| crystal | space group | system | functional | remark | result | observed |
|---|---|---|---|---|---|---|
| BN | P-6m2 | - | rVV10 | - | unit cell dimension a 2.520 angstrom; c-axis length 6.598 angstrom; theoretical density 2.272 g cm⁻³; mean nearest-neighbour (NN) spacing 1.455 angstrom; mean interlayer distance 3.299 angstrom | a = 2.504, c = 6.661 Å (α, hexagonal); BN (cubic (β), F-43m): density = 3480 kg/m³ |
| WVS3Se | #156 | Vac_{S}^{×} defect (site 3 of 3), 24-atom host supercell | PBE+D3(BJ) | - | N(E) within ~0.4 eV of E_F 0.285 states/eV per atom | - |
| CaPbF4 | #11 | - | PBEsol | - | c-axis length 7.282 angstrom; cell angle beta (conventional cell) 93.79 ° | - |
| Ba2MnMoO6 | #225 | N_{O} defect, 16.7% N doping | PBEsol | - | calculated gap between the highest occupied and lowest unoccupied levels 0.000 eV | - |
| ZrHfTi2O8 | #2 | - | PBE | - | theoretical density 5.808 g cm⁻³; mean nearest-neighbour (NN) spacing 1.987 angstrom; unit cell dimension a 4.782 angstrom; lattice constant b 5.662 angstrom; c-axis length 5.677 angstrom; average bond length from Ti to its 6 closest atoms 1.993 angstrom | - |
| MgZnO2 | #8 | - | PBE0@PBE | - | calculated widest band gap in the vicinity of the Fermi level 4.262 eV; calculated gap between the highest occupied and lowest unoccupied levels 4.262 eV | Mg0.5Zn0.5O (alloy): band gap = 4.5 eV (film) |
| (100) MnP-type NiGe surface | - | film thickness 5.3 Å | LDA | - | mean nearest-neighbour (NN) spacing 2.301 angstrom; film thickness t from the outermost nuclear positions 4.630 angstrom; minimum nearest-neighbour distance 2.264 angstrom | - |
| Sn2Si4C5Ge | #8 | - | SevenNet-l3i5 (machine-learned potential) | - | ΔE_f 0.33 eV per atom | - |
| InGaS3 | #161 | - | LDA | - | unit cell dimension a 6.309 angstrom; c-axis length 16.88 angstrom; theoretical density 4.808 g cm⁻³; mean nearest-neighbour (NN) spacing 2.410 angstrom; average bond length from In to its 6 closest atoms 2.584 angstrom | - |
| K8SnPbI12 | #10 | - | PET-OMat-S+D3(BJ) (machine-learned potential) | - | volume per atom 40.3 Å^3/atom | - |
| 1T-IrTe2 | - | - | rev-vdW-DF2 | doubtful | N(E) within ~0.4 eV of E_F 0.539 states/eV per atom | - |
| inverse Heusler Mn2CoSi | - | V_{Co}^{×} defect, 32-atom host supercell | LDA | doubtful: the average over energy may be far from the value at the Fermi level itself, and can even change the other way | spin polarisation of the electronic states near the Fermi level 52.75 % | - |
| FePt2Ni | P4/mmm | - | PBE | - | unit cell dimension a 3.865 angstrom; c-axis length 3.683 angstrom | a = 3.871, c = 3.635 Å (ferronickelplatinum) |
| Mo3Se5S | - | freestanding sheet | PBE | doubtful: the cell and its end members may not have kept one structure | enthalpy of mixing from the two-dimensional end members MoSe2 and MoS2 of the same structure type 0.068 meV/atom | - |
| Hg6ZnSeTe6 | R3m | P substituting for Te (site 3 of 6), 16.7% P | LDA | doubtful | total spin magnetic moment of the cell 0.001 μB; max. atomic spin moment m_s 0.000 μB | - |
| orthorhombic GeSe | - | freestanding sheet, 2-layer-thick film | rev-vdW-DF2 | - | mean nearest-neighbour (NN) spacing 2.558 angstrom; vertical height h between the lowest and highest atoms 8.145 angstrom; mean interlayer distance 5.553 angstrom | - |
| TaW | - | thin (100)-oriented layer, approximately 11 Å thick, with Mo on the outermost Ta sites | r2SCAN | - | N(E) within ~0.2 eV of E_F 1.252 states/eV per atom | - |
| Ga4TeSe3 | #156 | V_{Se}^{×} defect (site 2 of 3), 32-atom host supercell | HSE06@PBE | doubtful | calculated widest band gap in the vicinity of the Fermi level 0.554 eV | - |
| Ti2WSi6 | - | thin (100)-oriented layer, thickness ≈ 8 Å, indexed as {001} in the underlying tetragonal cell | r2SCAN | - | work function φ 4.23 eV | - |
| MoSTe | #164 | ε_biaxial = -0.8%, strain plane (0001) in the ordered-cell basis | r2SCAN | - | calculated gap between the highest occupied and lowest unoccupied levels 0.147 eV | - |
| 1T-TiTe2 | - | freestanding sheet, 5-layer-thick film | LDA | - | work function φ 5.11 eV | TiTe2 (1T-CdI2 type, P-3m1): work function = 5.5 eV ((001) face, very-low-energy electron diffraction) |
| InAlN2 | R3m | (11-20) surface, 5.0 Å film | PET-OMAD-S (machine-learned potential) | - | surface formation energy 1.66 J/m2 | - |
| CdMg2ZnSe4 | #111 | - | PBE | - | polycrystalline longitudinal sound velocity 4.129 km/s; transverse wave speed c_T in a polycrystalline solid 2.064 km/s; elastic Debye temperature θ_D 230.6 K | - |
| arsenolamprite (As) | - | freestanding sheet, 3-layer-thick film | PBEsol+D3(BJ) | - | calculated bandgap 0.00 eV | bulk As (Cmce): band gap = 0.29 eV (quoted from a scanning tunnelling study) |
| (010) Ca2PbO4 surface | #55 | film thickness 9.7 Å | MS2 | - | ionization energy 5.13 eV | - |
| HfZr4N5 | #12 | O_{N} defect (site 1 of 3), site fraction 1/15 | PBEsol | - | unit cell dimension a 5.561 angstrom; lattice constant b 3.212 angstrom; c-axis length 13.26 angstrom; mean distance between the dopant and its 6 nearest neighbours 2.347 angstrom; per-atom volume change ΔV/V_0 0.089 % | - |
| HfWZr4Ti2N8 | #139 | - | PBE | - | ΔE_f -1.48 eV per atom | - |
| ZrTaN2 | #187 | - | PBE | - | calculated bandgap 0.00 eV | - |
| Na2LiSc3N3Cl3 | #8 | - | revPBE | doubtful: it includes the strain energy of another functional's geometry | ΔE_f -1.41 eV per atom | - |
| Al4As3P | #215 | - | PBEsol | - | ΔE_f -0.47 eV per atom | - |
| (10-10) FePd surface | #194 | film thickness 9.2 Å | MEAM (force field) | - | surface formation energy 1.83 J/m2 | - |
| (001) cubic CsO4Cl surface | - | film thickness 16.2 Å | PBE | - | calculated minimum direct energy gap 5.261 eV | - |